Simulation summary

- AlIrMnTa (space group F-43m), +1.5% uniaxial strain along [111]: optPBE-vdW lowest optical phonon at the zone centre (negative if imaginary) 156.1 cm⁻¹
- Ge3S2Se2Sn (space group R3m): DFT-r2SCAN (remark: doubtful: it relaxed to a cell whose proportions differ from the given one's by over 8%) elastic constant C13 24.33 GPa, elastic constant C33 19.43 GPa, elastic constant C44 26.95 GPa, Poisson's ratio (Hill average) 0.241, longitudinal speed of sound in a polycrystal 3.287 km/s, transverse speed of sound in a polycrystal 1.920 km/s
- Ag4F3H (space group Pm-3m): AM05 hole mass (harmonic mean over directions) 0.502 m_e
- PbZn4Se5 (space group Imm2): PET-OMat-S+D3(BJ) (machine-learned potential) lowest optical phonon at the zone centre (negative if imaginary) 17.07 cm⁻¹
- α-O5V2: rev-vdW-DF2 volume 13 Å³ per atom [experimental value: volume = 12.91 Å³/atom (diffraction)]
- AsGe5Ti3 (space group C2): DFT-r2SCAN (remark: without LO-TO splitting) top optical phonon 279 cm⁻¹
- BaGe3Pt (space group Fmm2): DFT-r2SCAN density of states within about 0.4 eV of the Fermi level 0.322 states/eV per atom
- CoMoRu4 (space group R3): DFT-PBEsol density of states within about 0.2 eV of the Fermi level 1.188 states/eV per atom, shear modulus (Hill average) 165.9 GPa, Young's modulus (Hill average) 424.6 GPa, elastic constant C11 537.4 GPa, elastic constant C12 218.5 GPa, elastic constant C13 198.4 GPa
- AsB3PSb (space group P3m1), at 8 GPa: sX-LDA theoretical band gap 0.6 eV
- CNb2 (space group P-3m1): HISS (remark: without LO-TO splitting) top optical phonon 659 cm⁻¹
- L12 Ni3Ti (space group Pm-3m): TPSS density of states within about 0.2 eV of the Fermi level 0.499 states/eV per atom, mean Fermi velocity 1.899 10⁵ m/s
- NiSnO3 (space group R-3): vdW-DF2 net moment 0.4 μB per atom
- AgCu4Ti (space group F-43m), +1.5% shear strain between [001] and [110]: PET-OMat-S (machine-learned potential) lowest optical phonon at the zone centre (negative if imaginary) 87.17 cm⁻¹
- O6SnTa2 (space group C2/c): MACE-MPA-0 (machine-learned potential) energy of formation -2.7 eV per atom
- AuI2Rb3 (space group I4/mmm): r²SCAN+D3(BJ) energy of formation -1.3 eV per atom
- Cs2PbF6 (space group P-3m1), at 3 GPa: DFT-r2SCAN lattice constant a 6.266 Å, lattice constant c 4.797 Å, density 5.976 g/cm³, mean distance to the nearest neighbour 2.270 Å, shortest distance from F to its first shell of neighbours 2.071 Å, longest distance from F to its first shell of neighbours 2.071 Å
- pyrochlore Lu2O7Ti2, at 3 GPa: DFT-r2SCAN lowest optical phonon at the zone centre (negative if imaginary) 20.05 cm⁻¹, mean electronic relative permittivity 5.472, long-wavelength refractive index (mean over directions) 2.339, birefringence (extraordinary less ordinary index) 0.000
- Cd4Cu4S7Se (space group P3m1): PET-OMAD-S (machine-learned potential) shear modulus (Hill average) 14.00 GPa, Young's modulus (Hill average) 39.31 GPa, elastic constant C11 84.73 GPa, elastic constant C12 58.75 GPa, elastic constant C13 53.58 GPa, elastic constant C33 116.7 GPa
- Er2O2Sb (space group I4/mmm): PBEsol+SOC net moment 1.1 μB per atom
- FNSr2 (space group Fd-3m): DFT-r2SCAN static permittivity 21
- Zr2FeRh (space group P4/mmm): DFT-PBEsol net moment 0.2 μB per atom
- O2Sn (space group P42/nmc): DFT-r2SCAN theoretical band gap 1.7 eV [experimental value: O2Sn (P42/mnm): band gap = 3.6 eV (bulk)]
- LiPtSnY (space group F-43m): AM05 theoretical smallest direct gap 1.416 eV
- AgCsF6Fr2 (space group Fm-3m): DFT-PBEsol energy of formation -2.0 eV per atom
- BNaO2 (space group I-42d): DFT-HSE06 theoretical smallest direct gap 8.429 eV
- Mg5Ti3 (space group I4/mmm): DFT-PBEsol theoretical band gap 0.0 eV
- cubic antiperovskite Ca3GeO, +1.5% uniaxial strain along [001], other dimensions held: DFT-r2SCAN (remark: without LO-TO splitting) top optical phonon 346 cm⁻¹
- CaPPt3 (space group P4mm): DFT-HSE06 volume 17 Å³ per atom
- TaPt (space group Cmcm), -1.5% biaxial strain in the (010) plane: EAM (force field) (remark: without LO-TO splitting) top optical phonon 146 cm⁻¹
- GeSiW (space group I4mm): DFT-HSE06 lowest optical phonon at the zone centre (negative if imaginary) 184.6 cm⁻¹
- Ga2In2N5Y (space group Imm2): DFT-PBEsol (remark: doubtful) mean lattice thermal conductivity at 300 K 26.30 W/(m K), mean lattice thermal conductivity at 300 K with a single isotope of each element 26.92 W/(m K)
- CdH5Na3 (space group I4/mcm): MACE-MPA-0 (machine-learned potential) bulk modulus 21 GPa